hafnium titanate (I-4m2)
functional: PET-MAD-S 1.6 (machine-learned potential)
volume per atom: 12.7 A^3/atom

indium gallium sulfide (InGaS₃) (R-3), uniaxial strain ∥ [0001]: +0.75%
functional: MACE-MPA-0 (machine-learned potential)
energy difference ΔE with respect to the unstrained lattice: 0.360 meV/atom
axial stress under uniaxial loading (tensile positive): 0.752 GPa

Fe3Co2Ni (P4/mmm)
functional: PW91
largest local magnetic moment (spin contribution): 2.677 μ_B

AgGaSeTe (P4mm), on the lattice of NaGaSeTe
functional: GGA-PBEsol
DOS within ~0.2 eV of EF: 0.520 states/eV per atom
mean Fermi velocity ⟨vF⟩: 5.697 10⁵ m/s

NaCo₅O₃F₅ (Cm), uniaxial strain ∥ [010]: +3%
functional: GGA-PBE
remark: not the ground state
volume per atom: 11.9 A^3/atom

TiSnS4, sheet
functional: HSE
calculated minimum direct band gap: 1.591 eV

EuTe (Fm-3m)
functional: WC
mean Fermi velocity ⟨vF⟩: 1.732 10⁵ m/s
largest local magnetic moment (spin contribution): 6.742 μ_B
experimental value: ordered moment = 6.94 μB (NaCl type, for Eu, extrapolated to 0 K)

scandium gallium nitride (ScGaN₂) (P4/mmm), using the ScInN₂ cell parameters
functional: PET-OMAD-S (machine-learned potential)
isotropic shear modulus μ (Hill approximation): 88.96 GPa
E_Hill: 209.4 GPa
single-crystal elastic constant C11: 287.9 GPa
single-crystal elastic constant C12: -38.17 GPa
single-crystal elastic constant C13: 80.51 GPa
single-crystal elastic constant C33: 152.1 GPa

vanadium ruthenium nitride (VRuN₂) (P-6)
functional: GGA-PBEsol
calculated VBM–CBM gap: 0.00 eV

calcium iron fluoride (CaFeF₄) (I4/mcm)
functional: GGA-PBEsol
a: 5.331 Å
unit-cell parameter c: 10.61 Å
theoretical density: 3.785 g cm⁻³
nearest-neighbor distance averaged over all atoms: 2.052 Å

manganese phosphorus trisulfide (C2/m), uniaxial strain ∥ [010]: +0.75%
functional: r2SCAN+rVV10
a: 6.011 Å
b lattice parameter: 10.52 Å
unit-cell parameter c: 6.759 Å
theoretical density: 2.959 g cm⁻³
nearest-neighbor distance averaged over all atoms: 2.141 Å
minimum distance from S to its nearest neighbors: 2.025 Å
experimental value: MnPS3 (C2/m): a = 6.077, b = 10.524, c = 6.796 Å (on the paper's own axes)

Pd₄Se₃S₅ (R3), +1.6% biaxial strain in (0001), no Poisson relaxation
functional: r²SCAN
nearest-neighbor distance averaged over all atoms: 2.287 Å
minimum distance from Se to its nearest neighbors: 2.222 Å
longest Se bond length in the first coordination shell: 2.222 Å